{"formula": "Heusler FeCo2Ge", "sg": "Fm-3m", "case": "-3% biaxial strain in the (110) plane", "xc": "PBEsol", "magnetic moment per atom [Bohr magnetons per atom]": 1.3, "measured": "unstrained FeCo2Ge (full-Heusler, Fm-3m): saturation moment per atom = 1.385 μB"}
{"formula": "C8H20AsLiO4", "sg": "C2/c", "case": "at 6 GPa", "xc": "LC-ωPBE", "magnetic moment per atom [Bohr magnetons per atom]": 0.1}